1. Cl10H6Si4Sn4 (P-1): rVV10 lowest optical phonon at the zone centre (negative if imaginary) 34.05 cm⁻¹
2. W2SO5 (P4mm), +2.4% shear strain between [001] and [110]: DFT-HSE06 calculated smallest direct gap 1.807 eV, energy relative to the unstrained cell 0.215 meV/atom, shear stress 0.144 GPa
3. ordered In0.75Ga0.25P (Amm2), +2.25% biaxial strain parallel to (001), zero out-of-plane strain: DFT-PBEsol lowest optical phonon at the zone centre (negative if imaginary) 54.56 cm⁻¹
4. FH5SnTl2 (I4mm): DFT-r2SCAN density 6.271 g/cm³, mean distance to the nearest neighbour 2.084 Å, lattice constant a 5.748 Å, lattice constant c 8.840 Å, mean distance from the Tl site to its 12 nearest neighbours 2.977 Å
5. C15 Laves phase TaV2: DFT (LDA) bulk modulus 225 GPa [measured: bulk modulus 194 GPa (C15, 298 K)]
6. zircon-type O4PSc (I41/amd): mBJ (remark: doubtful) hole mass (harmonic mean over directions) 3.106 m_e
7. Ge4Ir8Li3Zn (I4/mmm), lattice parameters set to Co8Li3ZnGe4 values: MACE-MPA-0 (machine-learned potential) elastic constant C44 157.4 GPa, Poisson's ratio (Hill average) 0.325, longitudinal speed of sound in a polycrystal 5.980 km/s, transverse speed of sound in a polycrystal 3.042 km/s, elastic Debye temperature 448.8 K
8. FeMn4Pd4 (C2/m): PET-OMat-S (machine-learned potential) (remark: not the ground state) lowest optical phonon at the zone centre (negative if imaginary) 75.14 cm⁻¹
9. Mo15Ti (Pm-3m): optB86b-vdW (remark: doubtful) density of states within about 0.4 eV of the Fermi level 0.546 states/eV per atom
10. U2W (I4/mmm): PBEsol+D3(BJ)-ATM+SOC volume 18 Å³ per atom
11. CN3V2Zr2 (Cmmm): MACE-MPA-0 (machine-learned potential) bulk modulus 255 GPa
12. cubic perovskite KNbO3: DFT-HSE06 calculated band gap 2.9 eV
13. Li2Rb2SeTe (P4mm): SevenNet-0 (machine-learned potential) formation energy -1.1 eV per atom
14. SnTe2 (P63mc): DFT-r2SCAN (remark: doubtful: it includes the strain energy of another functional's geometry) formation energy -0.1 eV per atom
15. Se (R-3), P = 1.5 GPa: EV93 (remark: doubtful) hole mass (harmonic mean over directions) 1.765 m_e [measured: Se (trigonal, P3121) at ambient pressure: hole mass 1.4 m_e (density-of-states)]
16. Fe2NiPd3 (C2/m): MACE-MPA-0 (machine-learned potential) (remark: without LO-TO splitting) highest zone-center phonon frequency 216 cm⁻¹
17. AgPtCu2 (P2/c): DFT (LDA) density of states within about 0.2 eV of the Fermi level 0.382 states/eV per atom
18. Ru4Sc3V (R-3m): WC (remark: doubtful: it includes the strain energy of another functional's geometry) formation energy -0.5 eV per atom
19. ordered GeS0.5Te0.5 (R3m), biaxially strained by -0.75% in the (0001) plane: MACE-MPA-0 (machine-learned potential) (remark: doubtful: it relaxed to a cell whose proportions differ from the given one's by over 8%; without LO-TO splitting) highest zone-center phonon frequency 215 cm⁻¹
20. AuTi4 (Fmmm): DFT-r2SCAN density of states within about 0.2 eV of the Fermi level 1.189 states/eV per atom
21. InMg3Pb2Pd2Ru (Amm2): PET-MAD-S 1.6 (machine-learned potential) (remark: without LO-TO splitting) highest zone-center phonon frequency 232 cm⁻¹
22. SiSn (P3m1): rVV10 calculated smallest direct gap 0.341 eV
23. BiIn (P4/nmm), biaxially strained by +1.6% in the (110) plane: DFT-r2SCAN (remark: doubtful: the k-mesh, or the interpolation on it, may be too coarse) density of states within about 0.2 eV of the Fermi level 0.236 states/eV per atom, mean Fermi velocity 5.800 10⁵ m/s
24. AsGa4NP2 (P3m1), P3m1 ordered phase, 20% dissimilar pairs: DFT-r2SCAN lattice constant a 3.735 Å, lattice constant c 12.30 Å, density 4.803 g/cm³, mean distance to the nearest neighbour 2.218 Å
25. Mg2CdHgTe4 (I-4), +3% biaxial strain in the (001) plane, other dimensions held: PET-OMat-S (machine-learned potential) energy relative to the unstrained cell 13.58 meV/atom, mean in-plane stress, positive in tension 1.903 GPa
26. C24H12 (P21/c): r2SCAN+D3(BJ) volume 9 Å³ per atom [measured: volume 9.85 Å³/atom (diffraction)]
27. 2H-Se2W: TASK mean electron effective mass 0.54 electron masses
28. RhSn2 (I4/mcm), biaxially strained by -1% in the (001) plane: AM05 calculated band gap 0.0 eV [measured: unstrained RhSn2 (C16, I4/mcm): band gap 0 eV (a metal, no gap)]
29. InGaPSb (P2221), +3% biaxial strain in the (001) plane: DFT-r2SCAN longest distance from Sb to its first shell of neighbours 2.787 Å, strain normal to the (001) plane -2.942 %
30. Hf3Nb3Pt2 (Pmm2): DFT-PBEsol volume 18 Å³ per atom
31. Pd3SSe4Te (P3m1), biaxially strained by +1.5% in the (0001) plane: DFT-r2SCAN density of states within about 0.2 eV of the Fermi level 0.419 states/eV per atom
32. ZrNb3Pt8 (Immm): DFT-r2SCAN volume 17 Å³ per atom